Crystal; Symmetry; Case; measured; Theory; Remark; Result
ordered Mg₀.₅Zn₀.₅S; I-42d, tetragonal; -; -; HSE; -; net magnetic moment μ 0.0 μB/atom
Pa-Co-Sn compound PaCoSn; F-43m, cubic; -; -; r²SCAN; -; "modulus of rigidity 57 GPa; elastic modulus 150 GPa"
AlWO₄ (aluminum tungsten oxide); Cmmm, orthorhombic; temperature: 300; -; Boltzmann equation in r2SCAN+U; -; "mean phonon Γ/ω (r2SCAN+U, 300 K) 3.4 %; wave-like tunneling fraction of the lattice thermal conductivity at 300 K from the Boltzmann transport equation with r2SCAN+U 1.88 %"
LaLu₂ScTe₆ (lanthanum lutetium scandium telluride); Cmc2₁, orthorhombic; -; -; r²SCAN; -; "modulus of rigidity 22 GPa; elastic modulus 54 GPa"
NiO2; Pa-3; -; -; r2SCAN+U; -; "modulus of rigidity 98 GPa; elastic modulus 250 GPa"
pseudobrookite Fe₂TiO₅; -; -; -; r2SCAN+U; -; "maximum magnetic moment on an individual atom 3.90 Bohr magnetons; net magnetization 0.00 T; energy by which FM order is favored over the best competing order -116 meV per magnetic atom"
La₂O₂Se; I4/mmm, tetragonal; -; -; r²SCAN; -; net magnetic moment μ 0.0 μB/atom
Sc4N3; C2/m; spin-orbit: if heavy; -; r²SCAN; -; "phonon-limited resistivity at 300 K along the most conductive direction (r2SCAN, with any spin-orbit correction) 14.24 μΩ-cm; resistivity along the most resistive direction divided by that along the least resistive (r²SCAN, any spin-orbit correction included) 5.41; Ziman resistivity ρe-ph at T = 77 K 1.11 μΩ-cm; relative increase in electron-phonon resistivity with temperature at 300 K in r²SCAN (spin-orbit correction included, if any) 0.486 % per K; r2SCAN Drude scattering time τ of electrons at 300 K, including any SOC correction 25.8 fs; plasma frequency ωp (r²SCAN, with any spin-orbit correction) 2.66 eV"
MoAs₂Te₂; P3m1, trigonal; -; -; r²SCAN; -; atomic volume 28 Å³ per atom
Ba₂C₃ (barium carbide); C2/m, monoclinic; temperature: 300; -; Boltzmann equation in PET-MAD, on a structure that the potential relaxed and DFT didn't; -; "relative weight of the Wigner coherence term in κ_lat at 300 K (BTE with an ML interatomic potential) 1.52 %; 4ph share of the total scattering rate of heat-carrying phonons at 300 K (phonon BTE with an ML potential) 8.9 %; Λ50 at 300 K (phonon BTE, MLIP) 32.6 nm; κ_lat (a axis, 300 K, MLIP-BTE) 7.40 W/mK; κL along b at 300 K (BTE, MLIP) 6.21 W/mK; κL,c(300 K) from MLIP + phonon BTE 5.70 W/mK"
Y₃InC₂ (yttrium indium carbide); Pmmn, orthorhombic; -; -; r²SCAN; -; "maximum magnetic moment on an individual atom 0.15 Bohr magnetons; net magnetization 0.00 T; magnitude of the spin polarisation P at the Fermi energy 0.00 %; energy by which FM order is favored over the best competing order -14 meV per magnetic atom"
BeAlSnP3; Imm2; -; -; HSE06 with spin-orbit coupling where it matters, over all directions; -; effective mass of electrons 0.36 m_0
Ba₂Pb₃O₈ (barium lead oxide); C2/m, monoclinic; temperature: 300; -; r²SCAN; -; "lattice thermal conductivity along the most conductive direction at 300 K (BTE, r2SCAN) 5.45 W/mK; average lattice thermal conductivity κL at 300 K without isotope scattering (Boltzmann transport equation, r2SCAN) 4.57 W/mK; fractional four-phonon contribution to the inverse lifetime of heat-carrying phonons at 300 K from Boltzmann transport theory at the r2SCAN level 4.3 %; phonon MFP at 50% of cumulative κL at 300 K from the Boltzmann transport equation with r2SCAN 59.8 nm; phononic thermal conductivity κph parallel to the crystallographic a axis at 300 K from the BTE at the r2SCAN level 3.91 W/mK; lattice thermal conductivity along the b axis at 300 K (BTE, r2SCAN) 4.47 W/mK"
Ge6S7; Cmcm; start: r²SCAN; -; G₀W₀@r2SCAN; -; "lowest direct r2SCAN+G0W0 bandgap 1.82 eV; r2SCAN-based G0W0 direct–fundamental gap difference 0.07 eV"
Ti₃Nb₂Fe₄CuAs₅; I-4m2, tetragonal; -; -; HSE; -; computed energy gap 0.4 eV
BAs; P4₂/mnm, tetragonal; (100) surface plane; -; r²SCAN; -; ionization potential 4.9 eV
SnAs2; Pnma; -; -; HSE; -; computed direct band gap 0.58 eV
GeSb₃O₆; P2₁, monoclinic; -; -; r2SCAN+rVV10; -; atomic volume 16 Å³ per atom
ZnPt₃O₆ (zinc platinum oxide); Cmmm, orthorhombic; -; -; r²SCAN; -; atomic volume 11 Å³ per atom
SrV4O9; P4/n; temperature: 300; -; Boltzmann equation in PET-OMat, on a structure that the potential relaxed and DFT didn't; without scattering by spins; "κL along b at 300 K (BTE, MLIP) 5.61 W/mK; κL,c(300 K) from MLIP + phonon BTE 2.73 W/mK"
Ruddlesden-Popper Ba2SnO4; I4/mmm; -; -; r²SCAN; -; E_f -2.6 eV per atom
LiBeN (lithium beryllium nitride); P2₁/c, monoclinic; -; volume 8.58 Å³/atom (diffraction); vdW-DF3-opt2; -; atomic volume 8 Å³ per atom
CaMgCoH₆ (calcium magnesium cobalt hydride); P4/nmm, tetragonal; -; -; r²SCAN; -; net magnetic moment μ 0.0 μB/atom
tetragonal scheelite BiVO₄; -; -; -; HSE; -; computed direct band gap 3.35 eV